{"formula": "Hg2NaF8", "sg": "C2/m, No. 12", "xc": "r2SCAN+rVV10", "cell volume per atom [Å³ per atom]": 14.3}
{"formula": "ZnNa2Ge2Se6", "sg": "I4/mcm, No. 140", "expt.": "volume 25.62 Å³/atom (293 K, diffraction)", "xc": "r2SCAN+rVV10", "cell volume per atom [Å³ per atom]": 25.5}
{"formula": "ULiAsN", "sg": "P4/nmm, No. 129", "xc": "r²SCAN", "cell volume per atom [Å³ per atom]": 16.1}
{"formula": "C2H6N6O2", "sg": "Cc, No. 9", "xc": "r2SCAN+rVV10", "cell volume per atom [Å³ per atom]": 8.6}
{"formula": "ordered FeTe0.75Se0.25", "sg": "Imm2, No. 44", "xc": "r2SCAN+rVV10", "cell volume per atom [Å³ per atom]": 23.9}
{"formula": "La3Ir2CuIn3", "sg": "P-62m", "xc": "r²SCAN", "cell volume per atom [Å³ per atom]": 23.1}
{"formula": "SnRhLa4", "sg": "C2/c, No. 15", "xc": "r²SCAN", "cell volume per atom [Å³ per atom]": 31.8}
{"formula": "LaTc4Ge2", "sg": "Cmmm", "xc": "r²SCAN", "cell volume per atom [Å³ per atom]": 17.9}
{"formula": "NbTl2OF5", "sg": "I4mm, No. 107", "xc": "r2SCAN+rVV10", "cell volume per atom [Å³ per atom]": 17.7}
{"formula": "In3Au3Pd2", "sg": "P-62m, No. 189", "xc": "r²SCAN", "cell volume per atom [Å³ per atom]": 18.4}
{"formula": "Sn2PdNiLa", "sg": "P4/nmm, No. 129", "xc": "r²SCAN", "cell volume per atom [Å³ per atom]": 21.3}
{"formula": "NiCr3B6", "sg": "Amm2, No. 38", "xc": "r²SCAN", "cell volume per atom [Å³ per atom]": 8.0}